LaAs2 (P2_1/c) was studied in r2SCAN, where its theoretical energy band gap equals 0.26 eV.

Within r2SCAN, CaLuS2 (P4/mmm) is found to have a theoretical energy band gap of 0.00 eV.

Within HSE06, Pd5Li (Cmmm) is found to have a theoretical energy band gap of 0.00 eV.

Na3AsS4 (I-43m) was studied in r²SCANh, where its theoretical energy band gap equals 2.72 eV.

Within HSE06, TaNb3B3C (Cm) is found to have a theoretical energy band gap of 0.00 eV.

Within r²SCAN+D3(BJ), InSiTe3 (P-31m) (uniaxial [1-100] strain of -2.4%, laterally clamped) is found to have a theoretical energy band gap of 0.61 eV.

Within HSEsol, Ti2CrMo3 (R-3m) is found to have a theoretical energy band gap of 0.00 eV.

ZrTiS4 (P-1) was studied in B3PW91, where its theoretical energy band gap equals 1.54 eV.

WRuAg2 (I-4m2) was studied in PBEsol+SOC, where its theoretical energy band gap equals 0.00 eV.

SnGeSi6 (Amm2) was studied in TASK, where its theoretical energy band gap equals 0.44 eV.

Within optB86b-vdW, ZnCdTi4O10 (Amm2) is found to have a theoretical energy band gap of 3.00 eV.

Within HSEsol, K2AuBr2Cl2 (Cmmm) (remark: doubtful: a missing or small moment may come from starting with too little spin, or none) is found to have a theoretical energy band gap of 0.00 eV.

B2NP (P-4m2) was studied in RS-DDH, where its theoretical energy band gap equals 2.02 eV.

Sc2NbAlC (P4/mmm) (in the Sc2ZrAlC lattice) was studied in MS1, where its theoretical energy band gap equals 0.00 eV.

Within WC, NbAl5 (Amm2) is found to have a theoretical energy band gap of 0.00 eV.

Within HSE06, CaZn3Au4 (P4/mmm) is found to have a theoretical energy band gap of 0.00 eV.

NaHf2N3 (P-3m1) (+1% biaxial strain in the (0001) plane) was studied in WC, where its theoretical energy band gap equals 1.94 eV.

Within HISS, Ca2LaNbO6 (C2/m) is found to have a theoretical energy band gap of 5.20 eV.

Within HSEsol, In2Al2AsSb3 (P-4m2) is found to have a theoretical energy band gap of 1.02 eV.

InGa3Te3S (P3m1) (under an applied pressure of 1 GPa) was studied in rVV10, where its theoretical energy band gap equals 0.18 eV.

Within HSE06, rocksalt ZrN (Fm-3m) (+3% biaxial strain parallel to (111), zero out-of-plane strain) is found to have a theoretical energy band gap of 0.00 eV. In experiments on unstrained ZrN (Fm-3m), the band gap is 0 eV (a metal, no gap).

CdMg2Se2Te (Cmc2_1) was studied in HSE06, where its theoretical energy band gap equals 2.78 eV.

Within PBEsol, TiPd7 (I4/mmm) ((100) biaxial strain, ε = -1.2%) is found to have a theoretical energy band gap of 0.00 eV.

Within AM05, AlGaSb2O8 (P2) ((001) biaxial strain, ε = +1%) is found to have a theoretical energy band gap of 1.84 eV.

V4Nb (R-3m) was studied in r2SCAN, where its theoretical energy band gap equals 0.00 eV.

Cd3SbCl3 (Pm) was studied in TASK, where its theoretical energy band gap equals 1.73 eV.

Within HSE06, In3Al2P2As3 (R3m) is found to have a theoretical energy band gap of 1.24 eV.

Within LDA, YNbO4 (P2/c) is found to have a theoretical energy band gap of 3.44 eV. In the lab, YNbO4 (C2/c) shows an optical gap of 4.4 eV (luminescence excitation spectrum).

Within HSEsol, InSn2 (I4/mmm) is found to have a theoretical energy band gap of 0.00 eV.

Within HSE06, Ti5In (P4/mmm) is found to have a theoretical energy band gap of 0.00 eV.

ZnO (F-43m) (uniaxial [110] strain of -2.4%) was studied in PBEsol, where its theoretical energy band gap equals 0.57 eV. Experimentally, unstrained ZnO (zinc blende, F-43m) has a band gap of 3.27 eV.

Cd5S4Se (R3m) (at 8 GPa) was studied in PBEsol, where its theoretical energy band gap equals 0.84 eV.